DFT results

crystal, space group, system, method, remark, result, experiment
B2 sodium fluoride, -, -, PBE, doubtful, mh* (harmonic average over directions) 2.696 mₑ, -
RbAlSiO4, "P63, #173", +3% [11-20] uniaxial strain, PBE, -, conduction-band effective mass 0.46 mₑ, -
LiCu3Al4O8, "C2, #5", under biaxial strain of -0.5% in the (010) plane, SevenNet-l3i5 (machine-learned potential), -, E_strain 0.358 meV per atom; avg. in-plane stress (+ = tension) -0.990 GPa, -
ZrPtS4, P2/m, -, LDA, -, computed minimum direct band gap 0.697 eV, -
HfZr, "P-6m2, #187", -, PBEsol, -, formation energy per atom 0.00 eV atom⁻¹, -
K2Sb2TiS6, "P-3, #147", -, HSEsol, -, computed minimum direct band gap 1.394 eV, -
CsCl-type ruthenium monosilicide, "Pm-3m, #221", -, r2SCAN, -, ν (Hill average) 0.317; aggregate compressional wave velocity VP 7.143 km s⁻¹; aggregate shear-wave velocity VS 3.701 km s⁻¹; θD from the mean sound velocity 532.4 K, -
Y2PtZn, "P4/mmm, #123", "+1% (001) biaxial strain, out-of-plane dimension fixed", PBE, -, N(E) within ~0.2 eV of EF 0.595 states/eV per atom; mean magnitude of the group velocity on the Fermi surface 4.674 10⁵ m/s; E_strain 2.359 meV per atom; avg. in-plane stress (+ = tension) 1.903 GPa, -
Zr3Si3N8, R3, -2.4% biaxial strain in the (0001) plane, PET-OMAD-S (machine-learned potential), -, volume 11.3 Å3/atom, -
CsNaF2, R-3m, -, PBEsol, -, conduction-band effective mass 0.44 mₑ, -
KGaSe2, I-42d, +1.6% biaxial strain in the (001) plane, r2SCAN, -, cell parameter a 7.392 Å; unit-cell edge length c 8.518 Å; ρ 3.807 g/cm^3; mean nearest-neighbour distance 2.649 Å; shortest Ga nearest-neighbour distance 2.426 Å; maximum distance from Ga to its first-shell neighbors 2.426 Å, -
HgTe (mercury(II) telluride), "F-43m, #216", -, r2SCAN, -, volume 35.5 Å3/atom, volume 33.85 Å³/atom (diffraction)
NiSi2 (nickel disilicide), "Fm-3m, #225", under biaxial strain of +2.4% in the (001) plane, PBE, -, lowest optical phonon frequency at Γ (imaginary shown as negative) 282.8 cm^-1, -
Fe3Co4Ni, "Amm2, #38", -, PBEsol, -, formation energy per atom 0.06 eV atom⁻¹, -
VMo2Si6, "Fmmm, #69", -, SevenNet-l3i5 (machine-learned potential), -, volume 13.4 Å3/atom, -
InGaNSb, "P3m1, #156", "+1% (0001) biaxial strain, out-of-plane dimension fixed", LDA, doubtful, mean magnitude of the group velocity on the Fermi surface 4.188 10⁵ m/s, -
LiAlPtSn, F-43m, -, PET-MAD-S 1.6 (machine-learned potential), -, formation energy per atom -0.55 eV atom⁻¹, -
Pb2ZrTiO6 (lead zirconate titanate 50/50), "Fm-3m, #225", pressurized to 2.5 GPa, LDA, -, computed minimum direct band gap 2.386 eV, -
Y2O3, Pbcn, -, PBEsol, doubtful, mh* (harmonic average over directions) 1.767 mₑ, -
SnSe, Cmcm, -1% uniaxial strain along [100], rVV10, -, conduction-band effective mass 0.23 mₑ, -
AuCuSn2, P3m1, +1% uniaxial strain along [0001], LDA, -, computed band gap 0.00 eV, -
FePt2Li, "P4/mmm, #123", -, MACE-MPA-0 (machine-learned potential), not the ground state, bulk modulus B 160 GPa, -
Ge2SiN4, "Cc, #9", under biaxial strain of -4.5% in the (010) plane, optB86b-vdW, -, computed minimum direct band gap 2.748 eV, -
PdPb2, "I4/mcm, #140", +1.5% [001] uniaxial strain, PET-OMat-S (machine-learned potential), -, volume 24.6 Å3/atom, unstrained PdPb2 (I4/mcm): volume 22.95 Å³/atom (diffraction)
2H delafossite copper aluminum dioxide, -, -, PBEsol, -, bulk modulus B 182 GPa, CuAlO2 (R-3m): bulk modulus 200 GPa (high-pressure X-ray diffraction)
AgCuMn2Sb2, P-4m2, +1.5% biaxial strain in the (001) plane, PBE, -, magnetic moment 0.00 μB per atom, -
rhombohedral perovskite cesium trichlorogermanate, -, under biaxial strain of -1.5% in the (0001) plane, PBE, -, computed band gap 2.00 eV, -
AuAg2Sn, "P-6m2, #187", -, PBEsol+D3(BJ), -, computed band gap 0.00 eV, -
rock-salt SnS, Fm-3m, -, vdW-DF-C09, -, formation energy per atom -0.68 eV atom⁻¹, SnS (Pnma): formation enthalpy -100 kJ/mol (298 K)
HfZr2NbO8, "Pmm2, #25", -3% [100] uniaxial strain, PBEsol, doubtful, N(E) within ~0.4 eV of EF 0.262 states/eV per atom, -
wurtzite AlN, P63mc, -, PET-OMAD-S (machine-learned potential), -, bulk modulus B 193 GPa, "bulk modulus 200 GPa (polycrystal, ultrasonic)"
ZnC2Se2, "Pc, #7", pressurized to 4 GPa, PET-MAD-S 1.6 (machine-learned potential), -, volume 14.7 Å3/atom, -